Calculated properties

## Pd₅Te (palladium telluride) (C2/m), (010)-oriented surface, film thickness 4.0 Å
HSEsol results
computed bandgap energy: 0.00 eV
experiment: bulk Pd5Te (phase not stated): band gap 0 eV (a metal, no gap)

## Cd₂Zn₂S₃Se (Amm2), phosphorus-for-sulfur substitution (site 2 of 2), 1 out of 12
DFT-HSE06 results
computed widest band gap in the vicinity of the Fermi level: 1.897 eV
computed E_gap (HOMO-LUMO): 0.000 eV

## MgSn₂O₃ (magnesium tin oxide) (Pmmn)
PET-OMAD-S+D3(BJ) (machine-learned potential) results
remark: doubtful: it relaxed to a cell whose proportions differ from the given one's by over 8%
volume per atom: 15.8 Å³ per atom

## CsSnSb (C2/m)
PET-MAD-S 1.6 (machine-learned potential) results
isotropic shear modulus μ (Hill approximation): 7.52 GPa
Hill-averaged Young's modulus: 19.22 GPa
Poisson's ratio (Hill): 0.278
longitudinal acoustic velocity (polycrystalline average): 2.247 km/s
S-wave velocity of the polycrystalline material: 1.245 km/s
elastic Debye temperature θD: 118.2 K

## Hf₅In intermetallic (P6̄2m), titanium-for-hafnium substitution (next to 10 Hf and 2 In), 1 out of 30
DFT-PBEsol results
substitution energy E_sub: 0.11 eV

## SnGeSe₂ (P2₁/c), ultrathin sheet, 2 layers thick
rVV10 results
valence band maximum below the vacuum level: 4.68 eV

## SrO₂ (strontium oxide) (Immm), (110)-oriented surface, film thickness 9.1 Å
DFT-PBEsol results
electron affinity χ: 1.58 eV

## L12 Ni₃Fe, silicon-for-nickel substitution, 1 out of 24
r2SCAN+rVV10 results
remark: doubtful: it includes the strain energy of another functional's geometry
substitution energy E_sub: -0.50 eV

## TiIr₄Zn₂Ga intermetallic (P4/mmm), neutral titanium antisite on the iridium site, simulation box of 32 atoms
DFT-r2SCAN results
average DOS within approximately ±0.4 eV of the Fermi level: 0.274 states/eV per atom

## Ge3Si (Pmc21), neutral Si-on-Ge antisite (site 3 of 3), 32-atom cell, Ge-rich
DFT-PBEsol results
defect formation energy: -0.11 eV

## CaSn₂Se₃ (calcium tin selenide) (C2/m), (010)-oriented surface, film thickness 6.3 Å
DFT-HSE06 results
remark: doubtful: it includes the strain energy of another functional's geometry
surface energy σ: 0.55 J/m^2

## Al6AsSb5 (Pmm2), neutral Sb vacancy (site 2 of 3), 48-atom cell
SCAN+rVV10 results
computed widest band gap in the vicinity of the Fermi level: 0.501 eV
computed E_gap (HOMO-LUMO): 0.000 eV

## SrMg₂Zn₂O₅ (strontium magnesium zinc oxide) (C2/m)
MACE-MPA-0 (machine-learned potential) results
volume per atom: 11.8 Å³ per atom

## InGa₄AsSb₄ (R3m), (112̄0)-oriented surface, film thickness 4.3 Å
DFT-HSE06 results
computed bandgap energy: 1.67 eV

## Hf₃ZrRh₂ intermetallic (P4/mmm), (110)-oriented surface, film thickness 4.6 Å
DFT-r2SCAN results
electron work function: 3.89 eV

## Na₂In₂SiS₆ (Cc), aluminum-for-silicon substitution, 1 out of 4
r2SCAN+rVV10 results
total magnetic moment per cell: 1 μB
max. atomic spin moment ms: 0.339 μB

## Mg₂Cd₅S₅Se₂ (Cm)
WC results
computed widest band gap in the vicinity of the Fermi level: 1.274 eV
computed E_gap (HOMO-LUMO): 1.274 eV

## CoAuSn2 (P-3m1), Cu substituting for Au, 25% Cu
optB86b-vdW results
average DOS within approximately ±0.4 eV of the Fermi level: 0.622 states/eV per atom

## Mo₅Ag₂ intermetallic (I4/mmm), neutral molybdenum antisite on the silver site, simulation box of 35 atoms
DFT-r2SCAN results
average DOS within approximately ±0.4 eV of the Fermi level: 0.717 states/eV per atom

## Sc₂S₃ (scandium sulfide) (Fddd), arsenic-for-sulfur substitution (site 1 of 2), 1 out of 24
DFT-r2SCAN results
substitution energy E_sub: 3.20 eV

## Ba₃SrMg₄ intermetallic (P4/mmm), neutral magnesium-site vacancy (14-fold site), 32-atom supercell, elemental reference states
WC results
remark: doubtful: it includes the strain energy of another functional's geometry
defect formation energy: 1.23 eV

## δ-GaSe (P6₃mc)
r2SCAN+D3(BJ) results
volume per atom: 24.5 Å³ per atom
experiment: volume 24.41 Å³/atom (diffraction)

## AlSiP₃ (Pnma)
SOGGA results
volume per atom: 17.3 Å³ per atom
experiment: volume 17.61 Å³/atom (diffraction)

## Ca₂ScRh₇P₃ (calcium scandium rhodium phosphide) (I4̄m2), titanium-for-calcium substitution, 1 out of 4
MS-B86bl results
average DOS within approximately ±0.4 eV of the Fermi level: 0.594 states/eV per atom